BeRh₂O₄ [Pnma] | DFT-r2SCAN | volume per atom 9.7 Å³/atom
Ca₃Ga₂O₆ [R3̄m] | r2SCAN+rVV10 | volume per atom 14.4 Å³/atom
La2Ir9B6 [P6/mmm] | DFT-r2SCAN | volume per atom 14.2 Å³/atom
SrGaTaO₅ [C2/c] | r2SCANh | volume per atom 13.6 Å³/atom
PrP₅ [P2₁/m] | DFT-r2SCAN | volume per atom 21.9 Å³/atom
6H-perovskite LiBa₃Os₂O₉ | DFT-r2SCAN | volume per atom 13.7 Å³/atom [experiment: volume 13.75 Å³/atom (diffraction)]
TaGeH [P-6m2] | DFT-r2SCAN | volume per atom 12.2 Å³/atom
Na₃RhF₆ [Fm3̄m] | r2SCAN+rVV10 | volume per atom 13.5 Å³/atom
BaCaTi₂O₆ [P4/mmm] | r2SCANh | volume per atom 12.0 Å³/atom
Cu2CdSnTeSe3 [Cm] | DFT-r2SCAN | volume per atom 25.9 Å³/atom
ZnB₂C₈N₈ [P3̄m1] | r2SCAN+rVV10 | volume per atom 14.9 Å³/atom
Ba₄TiO₆ [R3̄c] | DFT-r2SCAN | volume per atom 17.5 Å³/atom
rhombohedral LaAlO3 [R-3c] | r2SCAN+rVV10 | volume per atom 10.8 Å³/atom [experiment: volume 10.85 Å³/atom (diffraction)]
Mg₄CdTe₅ [P3m1] | HSEsol | volume per atom 33.3 Å³/atom
MoRu₂ [Cmcm] | DFT-r2SCAN | volume per atom 14.2 Å³/atom
cinnabar CdTe [P3₂21] | HSE06+D3 | volume per atom 29.6 Å³/atom [experiment: CdTe (F-43m): volume 34.01 Å³/atom (diffraction)]
HfNbSn [I4/mmm] | r2SCAN+rVV10 | volume per atom 20.7 Å³/atom
MnGeO₃ ilmenite | DFT-r2SCAN | volume per atom 10.4 Å³/atom [experiment: MnGeO3 (Pbca): volume 12.07 Å³/atom (diffraction)]
Ag2HgSiTe4 [I-42m] | r2SCAN+rVV10 | volume per atom 31.0 Å³/atom
double perovskite Ba₂LuSbO₆ | DFT-r2SCAN | volume per atom 14.6 Å³/atom
LiGe₂N₃ [Cmc2₁] | DFT-r2SCAN | volume per atom 11.1 Å³/atom
Tc6Ru2H [Fm-3m] | DFT-r2SCAN | volume per atom 12.8 Å³/atom
Be₂GeSiN₄ [Pc] | DFT-r2SCAN | volume per atom 8.8 Å³/atom
Y5Pd2 [C2/c] | DFT-r2SCAN | volume per atom 27.6 Å³/atom